Computed values

RhTe (space group P63/mmc); GGA-PBEsol; volume 19.5 A^3/atom [measured: volume 19.51 Å³/atom (diffraction)]
B2 ZnZr; GGA-PBEsol; volume 17.8 A^3/atom [measured: volume 18.56 Å³/atom (diffraction)]
NbSi4C5 (space group P3m1); GFN1-xTB (tight binding); volume 11.8 A^3/atom
Li2Y2Mn3O10 (space group I4/mmm); PBE+U; volume 10.7 A^3/atom
Ba2BiTaO6 (space group C2/m); GGA-PBEsol; volume 15.5 A^3/atom
C5Hf6 (space group C2/m, #12), +0.8% equibiaxial strain in (001); PET-MAD-S 1.6 (machine-learned potential); volume 13.8 A^3/atom
PbSi2Ge3 (space group P3m1); GGA-PBE; volume 25.4 A^3/atom
Na2V3S6Te (space group P-62m); vdW-DF-cx; volume 18.7 A^3/atom
MnW (space group Pm-3m, #221); GGA-PBEsol (remark: not the ground state); volume 13.1 A^3/atom
BaPtSn (space group P-6m2, #187); MACE-MPA-0 (machine-learned potential); volume 30.8 A^3/atom
N5Nb2Ti3 (space group R-3m, #166); MACE-MPA-0 (machine-learned potential); volume 10.1 A^3/atom
YZn2 (space group P63/mmc); r²SCAN; volume 18.8 A^3/atom
BNi4Tm (space group P6/mmm, #191); GGA-PBE; volume 12.2 A^3/atom [measured: volume 12.28 Å³/atom (diffraction)]
4H-SZn, -0.8% equibiaxial strain in (10-10); GGA-PBEsol; volume 19.0 A^3/atom [measured: unstrained SZn (4-layer polytype, P63mc): volume 19.81 Å³/atom (diffraction)]
As2BIn2N (space group P3m1, #156), pressure: 4.5 GPa; GGA-PBE; volume 19.8 A^3/atom
AsGaInSb (space group P3m1, #156); GGA-PBE; volume 29.8 A^3/atom
alpha-quartz O2Si (space group P3_121, #152); GGA-PBE; volume 13.0 A^3/atom [measured: volume 12.56 Å³/atom (diffraction)]
Co2GaAl (space group P4/mmm), +1% biaxial strain in the (110) plane; PET-MAD-S 1.6 (machine-learned potential); volume 11.5 A^3/atom
Cu2GaInSe4 (space group Aem2, #39); MACE-MPA-0 (machine-learned potential); volume 24.2 A^3/atom
Ca3HfO7Ti (space group I4mm, #107); r²SCAN; volume 13.0 A^3/atom
Co4NiS8Zn (space group F-43m, #216); PET-OMat-S (machine-learned potential); volume 15.3 A^3/atom
Ruddlesden-Popper O4SnSr2 (space group I4/mmm, #139); r²SCAN; volume 14.9 A^3/atom
A15 AuZr3; GGA-PBEsol; volume 20.2 A^3/atom [measured: volume 20.64 Å³/atom (diffraction)]
Cu2GaO4Sc (space group P-3m1, #164), pressure: 3 GPa; MACE-MPA-0 (machine-learned potential); volume 12.1 A^3/atom